Calculated properties

According to PBEsol+DMFT at 600 K with a fixed double counting, PdSi2P3 in Imm2 has a minimum of the magnetic-ion character at the VBM and at the CBM (DMFT, 0 if gapless or if the gap is set by a wide band) of 0.00 %.

At the r²SCAN level, Mn4CoSiB2 in Amm2, orthorhombic shows a theoretical E_gap of 0.00 eV.

According to r2SCAN+rVV10, RuTa2O7 in Pmmm, orthorhombic has a mean atomic volume of 12.6 A^3/atom.

At the r2SCAN+rVV10 level, Li3AlH4 in P-3m1, trigonal (without spin polarization) shows a density of 1.23 g/cm³, a cohesive energy of 2.59 eV per atom and a total density of states (TDOS) at E_F of 0.002 per eV per atom.

At the r²SCAN level, the (101) surface plane of Y2CrC2 in Pnma, orthorhombic shows a work function Φ of 3.11 eV.

According to r²SCAN, SrCuAsF7 in P21/m, monoclinic has a net magnetic moment μ of 0.00 μ_B/atom.

According to r2SCAN+rVV10, NbSn2Bi in C2 has a theoretical E_gap of 0.00 eV.

At the r²SCAN level, CuInSnGeAs4 in Pc, monoclinic shows a mean atomic volume of 24.8 A^3/atom.

At the r²SCAN level, NiGa2ZrN4 in Cm, monoclinic shows a density of 6.17 g/cm³, an energy relative to the most stable decomposition products of 111 meV per atom, a cohesive energy of 5.14 eV per atom and a total density of states (TDOS) at E_F of 0.05 per eV per atom.

At the r²SCAN level, Zn2PN3 in P63mc shows an E_f of -0.49 eV per atom.

According to r²SCAN, NaSbF6 in P21/c has a mean atomic volume of 16.0 A^3/atom. Measurements on NaSbF6 (Fm-3m) find a volume of 17.13 Å³/atom (diffraction).

At the r2SCAN+rVV10 level, FeIn2SiSe6 in P21, monoclinic shows a net magnetic moment μ of 0.00 μ_B/atom.